First-principles data

Formula	Symmetry	System	Theory	Remark	Result	lab value
Cr2Mo2Te5	No. 2	-	r2SCAN+rVV10	the magnetic order is undecided	net moment 0.75 μB per atom	-
CaLaNi10	P6/mmm	-	r2SCAN	-	volume 13.7 Å³ per atom	-
ScNi	No. 221	-	r2SCAN	-	energy of formation -0.47 eV per atom	formation enthalpy -89.3 kJ/mol (give or take 0.024, by direct synthesis calorimetry)
Fe2CoCu	No. 225	u: 7.0, double counting: fixed, bands: pbesol, kelvin: 600	PBEsol+DMFT at 600 K with U = 7 eV and a fixed double counting	-	magnetic ions' share of the states at the poorer edge of the gap by DMFT, taken as 0 if there is no gap or a wide band sets it 0.00 %	-
Mn2VS4	Imma	-	r2SCAN	the magnetic order is undecided	net moment 0.86 μB per atom	-
VWSi2	No. 6	-	r2SCAN	-	density 8.98 g/cm³; energy above competing phases 56 meV/atom; cohesive energy 5.87 eV/atom; states at Fermi level 0.52 per eV per atom	-
V5NiIn2	No. 140	-	r2SCAN	-	shear modulus 65 GPa; Young's modulus 160 GPa	-
BaNdAgTe3	No. 63	(011) surface	r2SCAN+rVV10	-	surface energy 0.50 J/m²	-
FeTiSnO6	No. 10	-	r2SCAN+U+rVV10	-	volume 11.6 Å³ per atom	-
CaBe2N2	I4/mcm	-	r2SCAN	-	volume 10.5 Å³ per atom	volume 10.64 Å³/atom (diffraction)
ZnNi3O4	Cmmm	-	r2SCAN+U	-	density 6.82 g/cm³; energy above competing phases 33 meV/atom	-
AlWO2Cl4	No. 12	-	r2SCAN+U+rVV10	-	net moment 0.00 μB per atom	-